Simulation summary

## ZrHg3SnTe (space group P4/nmm)
r2SCAN results
net magnetic moment: 0.00 μB per atom

## Cs2HgPdF6 (space group I4/mmm)
r2SCAN results
volume: 19.4 Å³ per atom

## RuV2O6 (space group P4_2/mnm)
r2SCAN results
volume: 9.9 Å³ per atom

## sodium thioantimonate (space group I-42m)
r2SCAN+rVV10 results
bulk modulus: 25 GPa

## ThCo2Ge2 (space group I4/mmm)
r2SCAN results
lead of parallel spins with both orders on one structure: 8.4 meV per magnetic atom
change of the lead of parallel spins for each 1% more volume: -0.44 meV per magnetic atom
excess volume of parallel spins over the opposed order: -0.12 %
size of the moments with parallel spins over that in the opposed order: 1.06

## wulfenite (PbMoO4) (space group I41/a)
PBE results
density: 6.52 g/cm³
energy above competing phases: -75 meV/atom
cohesive energy: 5.46 eV/atom
measured: density 6.92 g/cm³ (scheelite)

## AlMoO4 (space group C2/m)
r2SCAN+U results
bulk modulus: 256 GPa

## SrVTcB6 (space group Imm2)
PBEsol, fully quasi-harmonic results
mean linear thermal expansion at 300 K in the full quasi-harmonic approximation by PBEsol: 6.4 10⁻⁶/K

## Na3Co2AlO6 (space group C2/m)
r2SCAN results
volume: 9.3 Å³ per atom

## UMn2BiN (space group P2_1/m)
r2SCAN+rVV10 results
remark: the magnetic order is undecided
largest atomic moment: 3.80 μB
magnetisation: 0.00 T
size of the spin polarisation at Fermi level: 0.0 %
lead of parallel spins over the best other order: -57 meV per magnetic atom

## KCuTiSe3 (space group Cmcm)
r2SCAN results
net magnetic moment: 0.00 μB per atom

## trirutile magnesium bismuthate
r2SCAN+rVV10 results
formation energy: -1.46 eV per atom

## Gd4Fe9Co5 (space group R-3m)
PBE results
largest atomic moment: 7.25 μB
magnetisation: 0.08 T
size of the spin polarisation at Fermi level: 55 %
lead of parallel spins over the best other order: -63 meV per magnetic atom

## half-Heusler LiMgSb
r2SCANh results
volume: 24.0 Å³ per atom

## Li2PbO2 (space group C2/c)
HSE06 results
calculated least direct gap: 3.23 eV

## Ba3InRu2O9 (space group P6_3/mmc)
r2SCAN results
largest atomic moment: 1.37 μB
magnetisation: 0.00 T
lead of parallel spins over the best other order: -10 meV per magnetic atom

## Tl2PtS2 (space group Pbam)
r2SCAN+rVV10 results
calculated gap's slope with the logarithm of the volume: 0.07 eV
gap's slope with pressure: -1.4 meV per GPa
calculated least direct gap's slope with the logarithm of the volume: -3.48 eV

## V3Ni2Si (space group Fd-3m), double counting: fixed, kelvin: 600
PBEsol+DMFT at 600 K with a fixed double counting, paramagnetic results
paramagnet's gap by DMFT: 0.0 eV
mass enhancement by DMFT: 1.7
electronic heat capacity coefficient γ by DMFT, per formula unit: 43.8 mJ/(mol K²)
paramagnet's largest lasting local moment along one axis by DMFT: 0.7 μB
largest instantaneous local moment along one axis by DMFT: 2.05 μB

## SrBeSi (space group P6_3/mmc)
PBE results
density: 3.21 g/cm³
energy above competing phases: 47 meV/atom
cohesive energy: 3.57 eV/atom
states at Fermi level: 0.30 per eV per atom

## Pb3F10 (space group C2/m)
r2SCAN+rVV10 results
density: 5.57 g/cm³
cohesive energy: 3.61 eV/atom

## Cr2VO7 (space group P1)
r2SCAN+U results
net magnetic moment: 0.00 μB per atom

## K4TlI5 (space group I4/m)
HSE06 results
calculated least direct gap: 4.10 eV

## CsNaPd3Pb4 (space group P6/mmm)
r2SCAN results
volume: 30.4 Å³ per atom

## Sc2ClF5 (space group Pm)
r2SCAN+rVV10 results
density: 2.42 g/cm³
cohesive energy: 5.70 eV/atom

## MgSiO2(OH)2 (space group Pm)
r2SCAN0 results
formation energy: -2.24 eV per atom

## Si4BC4S (space group P3m1), start: r²SCAN
GW (G₀W₀@r2SCAN) results
calculated band gap: 3.16 eV

## sodium cyanate (space group P2_1/c)
PBE results
density: 1.83 g/cm³
cohesive energy: 5.29 eV/atom

## K2CoI4 (space group P-42_1c)
r2SCAN results
largest atomic moment: 2.48 μB
magnetisation: 0.10 T
lead of parallel spins over the best other order: 0.0 meV per magnetic atom

## ScMgSn (space group I4/mmm)
r2SCAN results
bulk modulus: 65 GPa

## CaSiB2O6 (space group C2/c)
PBE results
net magnetic moment: 0.00 μB per atom

## UCo2Be2 (space group I4/mmm)
PBE results
volume: 12.4 Å³ per atom

## BaS2 (space group C2/c)
HSE06 results
calculated band gap: 2.72 eV
measured: BaS2 (C2/c): band gap 2.72 eV (nanostructure, diffuse reflectance)